First-principles data

- Hf2GaSi (space group P21/m): r2SCAN intrinsic resistivity at 300 K 19.7 uOhm cm
- BiTa$_{3}$O$_{9}$ (space group P2$_{1}$/m, #11): the Bethe-Salpeter equation (on r²SCAN's bands) E$_{b}$^BSE (lowest singlet exciton) 0.307 eV, singlet–triplet energy gap ΔE$_{ST}$ 23.5 meV, energy spacing from the lowest singlet exciton (S$_{1}$) to the first nondark one 117 meV, E(first bright exciton) − E(S$_{1}$) 218 meV
- Ca$_{2}$CdSb$_{2}$ (space group Pnma, #62): r²SCAN+rVV10 κ$_{L}$ along the highest-κ direction at 300 K (r2SCAN, BTE) 0.96 W/m-K
- Zn$_{2}$Al$_{2}$O$_{5}$ (space group R3m, #160), temperature: 300: HSE06 HSE06 lattice thermal conductivity κ$_{lat}$ in the c direction at 300 K from the phonon Boltzmann equation 11.19 W/m-K
- NiRhB (space group Pnma), (102) surface, no spin: r2SCAN surface energy 2.45 J m-2
- La3InC (space group Pm-3m): r2SCAN enthalpy of formation -0.46 eV atom⁻¹
- LiOsGe$_{4}$ (space group I4/mcm, #140): r2SCAN logarithmic average phonon frequency ω$_{log}$ in r2SCAN 14.9 meV, r2SCAN London penetration depth λ$_{L}$ in the clean limit 64 nm, r2SCAN superconducting coherence length in the clean limit 103 nm, superconducting gap variation over the Fermi surface (r2SCAN) 58 %, λ⟨ω²⟩ (r2SCAN) 227 meV²
- Sc$_{5}$Si$_{2}$Se$_{2}$ (space group Cmce, #64): r2SCAN cell volume per atom 19.3 Å³/atom
- Sc$_{6}$Ni$_{5}$ (space group Immm, #71): r²SCAN+DMFT at 600 K with a fixed double counting sensitivity of the electrical resistivity to a factor-of-ten decrease in the assumed scattering rate 87 %
- MnNiAl$_{2}$ (space group P4/mmm, #123): r2SCAN largest atom-resolved magnetic moment 3.00 μB, μ_0M_s 0.65 T, magnitude of the spin polarization at the Fermi level 7 %, energy of the lowest non-ferromagnetic order relative to the ferromagnetic state 12 meV per magnetic atom [experimental value: Ni0.5Mn0.5Al (alloy, Pm-3m): saturation moment per atom 0.385 μB (4 K, vibrating sample magnetometry)]
- gadolinium orthochromite (space group Pnma, #62): r2SCAN enthalpy of formation -3.15 eV atom⁻¹
- CrVMoO$_{7}$ (space group P-1, #2): r²SCAN+U largest atom-resolved magnetic moment 2.34 μB, μ_0M_s 0.00 T, energy of the lowest non-ferromagnetic order relative to the ferromagnetic state -5 meV per magnetic atom
- AgIn$_{5}$S$_{8}$ (space group F-43m, #216): Boltzmann equation in r²SCAN off-diagonal share of the lattice thermal conductivity at 300 K from r2SCAN Boltzmann transport 10.98 %, r2SCAN Boltzmann-transport lattice thermal conductivity anisotropy (highest/lowest direction) at 300 K 1.00, minimum over directions of the lattice thermal conductivity κ$_{l}$ at 300 K from r2SCAN Boltzmann transport 2.29 W/m-K, mean fractional phonon linewidth at T = 300 K from r²SCAN Boltzmann transport calculations 3.11 %
- Hf$_{2}$Ti$_{2}$C$_{3}$ (space group R-3m, #166): isotropic Eliashberg theory in PBEsol isotropic Eliashberg T$_{c}$ 0.0 K
- AcHgTl (space group P6$_{3}$/mmc, #194): r²SCAN+rVV10 net spin moment 0.00 μB per atom
- orthorhombic lanthanum dititanate (space group Cmc2$_{1}$, #36), (010) slab: r2SCAN valence band maximum below the vacuum level 6.75 eV